DFT results

trigonal GaScN2 (space group P3m1), on the lattice of ScInN2; WC; calculated smallest direct gap: 1.429 eV
tetragonal AlScN2 (space group P-4m2); LDA; calculated smallest direct gap: 2.807 eV
zinc-blende CdS (space group F-43m), +3.6% uniaxial strain along [111], other dimensions held; GW (G0W0@PBE); calculated smallest direct gap: 1.764 eV; vs experimental value: unstrained CdS (β, zincblende, F-43m): band gap 2.5 eV
zinc-blende ZnSe (space group F-43m), at 0.5 GPa; HSE06@PBE; calculated smallest direct gap: 2.428 eV; vs experimental value: ZnSe (F-43m) at ambient pressure: band gap 2.82 eV
trigonal PbSb2O6 (space group P-31m), +2% biaxial strain in the (0001) plane; HSE06@PBE; calculated smallest direct gap: 3.185 eV
cubic PtZrGe (space group F-43m), -3% uniaxial strain along [110]; HSE06@PBE; calculated smallest direct gap: 2.114 eV
rhombohedral GeSiC2 (space group R3m), +2% biaxial strain in the (0001) plane; PBEsol; calculated smallest direct gap: 1.924 eV
ZnO (space group F-43m); RPBE; calculated smallest direct gap: 0.659 eV; vs experimental value: band gap 3.27 eV (zinc blende)
tetragonal Al2AsSb (space group P-4m2), -2.4% uniaxial strain along [001]; SCAN; calculated smallest direct gap: 0.967 eV
rhombohedral ZnCS3 (space group R-3c); HSE06@PBE; calculated smallest direct gap: 1.891 eV
hexagonal Na3P (space group P63/mmc); r2SCAN+rVV10; calculated smallest direct gap: 0.992 eV
2H-SiC (space group P63mc); PBEsol0; calculated smallest direct gap: 5.763 eV; vs experimental value: SiC (cubic, F-43m): smallest direct gap 6.0 eV (300 K)
cubic TaTl3Se4 (space group I-43m), on the lattice of Tl3TaS4; HSE06@PBE; calculated smallest direct gap: 2.585 eV
tetragonal Cu2BaO2 (space group I4/mmm); PBEsol+U; calculated smallest direct gap: 0.431 eV
tetragonal BaO2 (space group I4/mmm); r²SCAN; calculated smallest direct gap: 2.621 eV
cristobalite-type BAsO4, +1.5% biaxial strain in the (001) plane, other dimensions held; r2SCAN+D3(BJ); calculated smallest direct gap: 5.866 eV
trigonal Al2GaNP2 (space group P3m1), -0.75% biaxial strain in the (0001) plane; rSCAN; calculated smallest direct gap: 0.529 eV
wurtzite InP; GW (G0W0@PBE); calculated smallest direct gap: 1.249 eV; vs experimental value: InP (P63mc): band gap 1.42 eV (nanostructure, 300 K, photoluminescence)
marcasite-type FeSe2 (space group Pnnm), +2.4% biaxial strain in the (100) plane, other dimensions held; HSE06; calculated smallest direct gap: 2.114 eV
vacancy-ordered double perovskite PbCs2Cl6; HSE06@PBE; calculated smallest direct gap: 2.569 eV
rock-salt CsF (space group Fm-3m); GLLB-SC; calculated smallest direct gap: 10.70 eV
alpha-GaLiO2, on the lattice of LiRhO2; PBEsol; calculated smallest direct gap: 3.105 eV; vs experimental value: unstrained GaLiO2 (orthorhombic, Pna21): band gap 5.6 eV
cubic BAs (space group F-43m), +4.5% uniaxial strain along [111]; PBEsol; calculated smallest direct gap: 2.358 eV; vs experimental value: unstrained BAs (zinc blende, F-43m): smallest direct gap 4.12 eV (300 K, spectroscopic ellipsometry)
antifluorite Na2Se; HSE06@PBE; calculated smallest direct gap: 2.933 eV